First-principles data

DFT-HSE06 predicts that rhombohedral perovskite lanthanum gallate has a theoretical band gap of 5.50 eV. Experiment gives LaGaO3 (Pnma) a band gap of 4.4 eV.
BEEF-vdW predicts that In substituting for Ge (In_{Ge}) (next to 2 Ir and 2 Ni) in Ge₄IrLa₂Ni₃ (Cmm2) (site fraction 1/12) has an electronic density of states near the Fermi level (within about 0.4 eV) of 0.698 states/eV per atom.